DFT results

compound  space group  case  theory  result  experiment
orthorhombic In2Ga3As2Bi3  Imm2, orthorhombic  -0.75% (001) biaxial strain  SevenNet-0 (machine-learned potential)  energy relative to the unstrained cell 0.464 meV/atom; mean in-plane stress, positive in tension -0.314 GPa  -
tetragonal Cd2GeSe4  I-42m, tetragonal  -  DFT (r2SCAN)  elastic Debye temperature 176.5 K  -
CuAl2-type iron distannide  -  -1.6% (001) biaxial strain  DFT (PBEsol)  energy relative to the unstrained cell 6.871 meV/atom; mean in-plane stress, positive in tension -3.846 GPa  -
orthorhombic intermetallic IrSn4  Ccce, orthorhombic  -2.4% (010) biaxial strain  DFT (PBEsol)  volume 22.1 Å³/atom  unstrained IrSn4 (I41/acd): volume 22.66 Å³/atom (diffraction)
rhombohedral intermetallic EuNiCu2  R3m, rhombohedral  -  DFT (PBEsol)  volume 17.2 Å³/atom  -
1T-tantalum disulfide  -  -  r2SCAN+rVV10  density of states within about 0.2 eV of the Fermi level 0.502 states/eV per atom; mean Fermi velocity 5.356 10⁵ m/s; shear modulus (Hill average) 34.33 GPa; Young's modulus (Hill average) 83.66 GPa; elastic constant C11 180.8 GPa; elastic constant C12 39.72 GPa  -
orthorhombic intermetallic Ta5Rh  Cmmm, orthorhombic  -  PET-OMAD-S (machine-learned potential)  bulk modulus 203 GPa  -
PtCo3  Pm-3m  -  EAM (force field)  longitudinal speed of sound in a polycrystal 4.523 km/s; transverse speed of sound in a polycrystal 2.049 km/s; elastic Debye temperature 301.6 K  -
triclinic C5H5BrNO4Re  P-1, triclinic  -  CAM-B3LYP  calculated band gap 7.22 eV  -
tetragonal intermetallic VCr7  I4/mmm, tetragonal  under an applied pressure of 6 GPa  DFT (r2SCAN)  bulk modulus 293 GPa  -
monoclinic lutetium scandium germanide (Lu3ScGe4)  Cm, monoclinic  +1% (010) biaxial strain  HSE12  calculated band gap 0.00 eV  -
MoFe5  P-62m  -  DFT (PBEsol)  calculated band gap 0.00 eV  -
trigonal HfGeSi2O8  P3, trigonal  -  DFT (LDA)  calculated smallest direct gap 4.517 eV  -
orthorhombic BiSb3S3Te3  Imm2, orthorhombic  under an applied pressure of 2 GPa  hybrid DFT (HSE06)  calculated band gap 0.00 eV  -
tetragonal intermetallic Ni4CoAl5  P4/mmm, tetragonal  -  PET-OMat-S (machine-learned potential)  lowest optical phonon at the zone centre (negative if imaginary) 97.79 cm⁻¹  -
tetragonal Ba2VInAl2S8  P-42m, tetragonal  -  PET-OMat-S (machine-learned potential)  bulk modulus 29 GPa  -
orthorhombic lanthanum ferrite  Pnma, orthorhombic  -  DFT (r2SCAN)  net moment 0.83 μB/atom  saturation moment per atom 0.0088 μB (orthorhombic perovskite, single crystal, in a saturating field, weak ferromagnetic moment of canted antiferromagnet)
trigonal Cd3Zn3Se5Te  P3m1, trigonal  -  Stillinger-Weber (force field)  lowest optical phonon at the zone centre (negative if imaginary) 30.76 cm⁻¹  -
hexagonal iron monosilicide  P6/mmm, hexagonal  -  DFT (LDA)  energy of formation -0.45 eV/atom  FeSi (P213): formation enthalpy -19 kcal/mol (298 K)
tetragonal barium manganese arsenide  I4/mmm, tetragonal  -2% (100) biaxial strain  MACE-MPA-0 (machine-learned potential)  volume 19.9 Å³/atom  -
OsSbP  Pmn21  -  DFT (LDA)  calculated band gap 0.36 eV  -
Ca4AsSe2Cl  I4/mmm  -  MACE-MPA-0 (machine-learned potential)  elastic constant C44 22.94 GPa; Poisson's ratio (Hill average) 0.234; longitudinal speed of sound in a polycrystal 4.959 km/s; transverse speed of sound in a polycrystal 2.921 km/s; elastic Debye temperature 322.8 K  -
rhombohedral cobalt indium manganese sulfide (Co2In3MnS8)  R-3m, rhombohedral  -  hybrid DFT (HSE06)  net moment 0.71 μB/atom  -
tetragonal intermetallic Co4Pt5Cu  P4/mmm, tetragonal  -  GAM  density of states within about 0.2 eV of the Fermi level 1.001 states/eV per atom; spin polarisation near the Fermi level -69.83 %; largest spin moment on one atom 2.088 μB  -